Simulation summary

tetragonal Mo5Si3 in I4/mcm by HSE06 => lattice constant a 9.626 Å, lattice constant c 4.843 Å; vs lab value: a = 9.59, c = 4.87 Å (D8m)
CdCl2-type nickel(II) iodide by OFR2 => spin moment of Ni 1.32 μB; vs lab value: ordered moment 1.6 μB (for Ni, 4.2 K, neutron diffraction)
zinc-blende ZnS in F-43m by r2SCAN+rVV10 => elastic constant C33 110 GPa, elastic constant C44 49.9 GPa, elastic constant C66 49.9 GPa; vs lab value: C44 44.83 GPa (zinc blende)
tetragonal BiOBr in P4/nmm by r2SCAN+D3 (remark: the highest of several in any direction) => LO phonon at Γ 527 cm⁻¹
B$_6$LaNi$_{12}$ in Cmc2$_1$ by RPBE => magnetic moment 0.00 μB per atom
CrBr3 in R-3 by rev-vdW-DF2 => spin moment of Cr 2.80 μB; vs lab value: ordered moment 2.83 μB (rhombohedral BiI3 type, for Cr, polarized neutron diffraction)
α-quartz-type gallium orthoarsenate in P3$_1$21 by r2SCANh => theoretical band gap 5.19 eV
ThSi2 in P6/mmm by MS2 => volume 19.8 Å³ per atom; vs lab value: volume 19.35 Å³/atom (diffraction)
Ba$_2$InSe$_5$Y in Cmc2$_1$ by MS2 => formation energy -1.76 eV per atom
cubic perovskite rubidium cobalt fluoride by r2SCAN+rVV10 => volume 13.7 Å³ per atom
AsK$_3$S$_{11}$Ta$_2$ in Cc by PBE0 => lattice constant a 14.469 Å, lattice constant b 12.934 Å, lattice constant c 9.691 Å, cell angle β 99.01 degrees
orthorhombic iodine by HSE06+D3 => theoretical least direct gap 2.14 eV; vs lab value: band gap 1.3 eV
orthorhombic silver(I) chromate by revTPSS => volume 13.6 Å³ per atom; vs lab value: volume 13.99 Å³/atom (diffraction)
AgBiP$_2$Se$_6$ in R-3 by vdW-DF-cx => lattice constant a 6.635 Å, lattice constant c 39.198 Å; vs lab value: a = 6.652, c = 39.615 Å (293 K, diffraction)
ClF$_6$Na$_3$Sn$_2$ in R-3c, geometry: r2SCAN by QSGW with the vertex => theoretical band gap 6.49 eV; vs lab value: optical gap 3.88 eV (UV-vis-NIR diffuse reflectance edge)
CdCl2-type cobalt(II) chloride by revPBE (remark: it relaxed far from the starting structure) => theoretical least direct gap 0.59 eV; vs lab value: optical gap 3.35 eV (single crystal, charge-transfer absorption edge)
alpha-cesium chloride by vdW-DF2 => isotropic shear modulus 9.85 GPa, isotropic Young's modulus 25.1 GPa, isotropic Poisson's ratio 0.273, elastic constant C11 36.0 GPa, elastic constant C12 9.6 GPa, elastic constant C13 9.6 GPa; vs lab value: shear modulus 10.1 GPa, Young's modulus 25.17 GPa (CsCl structure, polycrystal, 298 K, Voigt-Reuss-Hill average of single-crystal constants, from single-crystal elastic constants), Poisson's ratio 0.27 (cubic, polycrystal, 293 K), C11 36.4 GPa (cesium chloride), C12 8.9 GPa (CsCl structure, 298 K, adiabatic)
L21 AlCu$_2$Mn by vdW-DF2 => lattice constant a 6.064 Å; vs lab value: a = 5.947 Å (Heusler (AlCu2Mn type), polycrystal, melt-spun ribbon, X-ray diffraction)
Tl6SI4 in P4/mnc by rev-vdW-DF2 => volume 37.2 Å³ per atom; vs lab value: volume 36.69 Å³/atom (293 K, diffraction)
GdPd in Cmcm by vdW-DF-cx (remark: in its own antiferromagnetic order) => magnetic moment 0.00 μB per atom
hexagonal chromium monohydride in P6$_3$/mmc by rVV10 => volume 6.8 Å³ per atom
rock-salt CaO in Fm-3m by optB88-vdW => isotropic shear modulus 80.2 GPa, isotropic Young's modulus 195 GPa, isotropic Poisson's ratio 0.215, elastic constant C11 228 GPa, elastic constant C12 57.1 GPa, elastic constant C13 57.1 GPa; vs lab value: shear modulus 81 GPa, Young's modulus 200 GPa (ceramic), Poisson's ratio 0.21 (lime), C11 226.2 GPa (298 K, quoted from Dragoo and Spain), C12 60 GPa (lime, single crystal, 298 K)
B2 nickel titanium in Pm-3m by r2SCAN+rVV10 => formation energy -0.33 eV per atom; vs lab value: formation enthalpy -0.345 eV/atom (CsCl type, 298 K)
Bi$_{12}$GeO$_{20}$ in I23 by HSE06+D3 => electronic permittivity 5.44